DFT results

| Formula | Symmetry | expt. | Functional | Volume [Å³ per atom] |
|---|---|---|---|---|
| L21 TiCu2Al | - | volume = 13.66 Å³/atom (diffraction) | DFT (LDA) | 12.8 |
| Cd2HgSeTe2 | #44 | - | r²SCAN-L | 33.7 |
| Ni3Pd | Fmmm | - | optPBE-vdW | 12.2 |
| Sr2OPo | P4/nmm | - | DFT-PBEsol | 27.3 |